DFT results

| Formula | Symmetry | Case | measured | Method | Atomic volume [Å^3/atom] |
|---|---|---|---|---|---|
| CuAu-ordered InGaP2 | P-4m2 | - | - | GGA-PBE | 23.7 |
| MgZn<sub>5</sub>O<sub>6</sub> | Cm | - | - | GGA-PBE | 12.4 |
| Fe3Zn | Fm-3m | at 5 GPa | - | GGA-PBEsol | 11.3 |
| Pb2HfZrO6 | P4/mmm | - | - | GGA-PBEsol | 14.1 |
| hcp zirconium | - | - | volume = 23.28 Å³/atom (diffraction) | GGA-PBEsol | 22.5 |
| Sb<sub>2</sub>STe<sub>2</sub> | R3m | at 1.5 GPa | - | PBE+D3 | 28.7 |
| zinc-blende CdTe | F-43m | -0.5% uniaxial strain along [111] | unstrained CdTe (F-43m): volume = 34.01 Å³/atom (diffraction) | WC | 34.4 |
| MnCoNi<sub>2</sub> | Pmmm | - | - | MEAM (force field) | 11.3 |
| lutetium(III) fluoride | P-3m1 | uniaxial strain ε = -2.4% along [0001] | - | PBE+D3 | 13.9 |
| PbGeO2 | P4mm | - | - | rev-vdW-DF2 | 16.5 |
| InAlPAs | R3m | - | - | PET-OMAD-S+D3(BJ) (machine-learned potential) | 23.4 |
| RbAgS | P4/nmm | - | - | PET-MAD-S 1.6 (machine-learned potential) | 25.6 |